linear response in PBEsol run on CuAl2-type Ta2Ni finished: electron-phonon coupling λ = 0.60
r²SCAN+rVV10 with independent particles and HSE06's gap, at long wavelengths run on NbOCl2 (C2) finished: long-wave birefringence by independent particles = 0.483, long-wave refractive index by independent particles = 2.27
r²SCAN+rVV10 run on ordered Cs2Sn0.5Si0.5P2 (P-42m) finished: density = 3.84 g/cm³, energy above competing phases = 73 meV/atom, cohesive energy = 3.08 eV/atom
r²SCAN+rVV10 run on GeOSe (Cmc2_1) finished: magnetic moment = 0.00 μB/atom
DFT (r2SCAN) run on LaRu3Si2 (P6/mmm) finished: volume = 16.7 Å³/atom [lab value: LaRu3Si2 (P63/m): volume = 16.55 Å³/atom (diffraction)]
DFT (r2SCAN) run on CaHg3 (Pm-3m) finished: share of sunlight that a flat surface absorbs = 23 %, plasmonic quality −ε1/ε2 at 532 nm = 1.07, reflectance at 532 nm = 72 %, transmittance of daylight through a film 10 nm thick = 27 %, contrast of the reflectance between polarisations at 532 nm = 0 points
DFT (r2SCAN) run on Ti3InN (Pm-3m) finished: volume = 14.8 Å³/atom
DFT (r2SCAN) run on CuCrS2 (R3m) finished: density-of-states mass of the electrons = 8.80 mₑ, electron mass in the lightest direction = 1.64 mₑ, electron mass in the heaviest direction = 44.32 mₑ, electrons' distance to the next band at their edge = 0.69 eV, density-of-states mass of the holes = 1.78 mₑ, hole mass in the lightest direction = 0.91 mₑ
DFT-PBE run on TaMoRu4B4 (P1) finished: density = 10.72 g/cm³, energy above competing phases = 38 meV/atom, cohesive energy = 7.04 eV/atom, states at Fermi level = 0.73 per eV per atom
DFT-PBEsol run on Pd2Be (I4/mmm) finished: resistivity at 300 K of a square wire 8 nm wide = 10.3 μΩ cm
isotropic Eliashberg theory in r²SCAN run on C15 LaRh2 (Fd-3m) finished: superconducting temperature by isotropic Eliashberg theory in r2SCAN = 0.0 K
r²SCAN+rVV10 with independent particles and HSE06's gap run on KSn2I5 (I4/mcm) finished: electronic permittivity by independent particles = 6.34, spread of the onset of absorption between polarisations = 0.40 eV, limiting solar efficiency of a film 500 nm thick = 11.9 %, absorption coefficient at 589 nm = 0.01 per μm